Calculated properties

LDA predicts that a Re-on-Ge substitution (site 1 of 2) in orthorhombic Ge1 Se2 (Fdd2, #43) (1 out of 12) has a net spin moment of the cell of 1 μB and a largest spin moment on one atom of 0.494 μB.
GGA-PBEsol gives tetragonal Fe1 Ga1 Pt2 (I4/mmm, #139) a bulk modulus of 218 GPa.
HSE06 gives a neutral Se vacancy (site 1 of 5) in a sheet of S5 Se5 Sn4 Ti1 (calculated in a cell of 30 atoms) a height between the outermost atoms of 3.714 Å, a mean outward shift of the defect site's first shell of neighbours of 0.180 Å and a largest shift of a host atom of 0.557 Å.
SevenNet-l3i5 (machine-learned potential) gives a La-on-Nb substitution (12-fold site) in tetragonal Nb5 Te4 (I4/m, #87) (1 out of 15) a substitution energy of 0.38 eV.
GGA-PBEsol gives monoclinic As2 Ba1 Cu2 O2 Sr3 (Pm, #6) a bulk modulus of 60 GPa.
GGA-PBEsol predicts that a neutral In-on-Zr antisite in tetragonal Al2 In1 Zr1 (I-4m2, #119) (calculated in a cell of 36 atoms) has a density of states within about 0.4 eV of the Fermi level of 0.349 states/eV per atom.
r²SCAN predicts that Cr substituting for W in WTi2SiC4 (P3m1) (1 in 4) has a net spin moment of the cell of 2.04 μB and a largest spin moment on one atom of 1.861 μB.
evGW0@r2SCAN gives a neutral S-on-Te antisite in trigonal Pt1 S3 Te1 Zr1 (P3m1, #156) (calculated in a cell of 24 atoms) a theoretical widest gap near the Fermi level of 0.902 eV and a theoretical gap between filled and empty levels of 0.902 eV.
HISS+SOC gives the (11-20) rhombohedral As2 Cs4 Zn1 surface (R-3m, #166) (9.2 Å slab) an electron affinity of 1.87 eV.
r2SCAN+rVV10 predicts that a sheet of GeAs2Te4 (R-3m) (2 layers) has an ionization energy of 4.81 eV.
r²SCAN predicts that the (101) surface of Au2ZnAt4 (I-42m) (11.4 Å film) has an ionization energy of 5.29 eV.
HSE06 gives the (100) orthorhombic As1 Ga3 N1 P1 surface (Imm2, #44) (7.4 Å slab) a mean distance to the nearest neighbour of 2.148 Å, a distance between the film's outermost nuclei of 6.140 Å and a shortest distance between two atoms of 1.914 Å.
r²SCAN predicts that a neutral Ag vacancy (next to 2 Ag, 5 Ca and 2 Sr) in SrCa3Ag4 (Pmm2) (32-atom cell) has a density of states within about 0.4 eV of the Fermi level of 0.558 states/eV per atom.
MACE-MPA-0 (machine-learned potential) gives hexagonal Pt1 Sn1 U1 (P-62m, #189) a volume of 22.1 Å³/atom. As measured, Pt1 Sn1 U1 (F-43m) has a volume of 24.14 Å³/atom (diffraction).
GGA-PBEsol predicts that a film with its surfaces parallel to the (101) planes of Au1 In4 Rh1 (≈7-Å-thick layer, film plane {111} in the underlying cubic frame) (remark: doubtful) has a density of states within about 0.2 eV of the Fermi level of 0.504 states/eV per atom.
r2SCAN-L gives tetragonal Pd2 Ti1 Zr3 (P4mm, #99) a volume of 19.2 Å³/atom.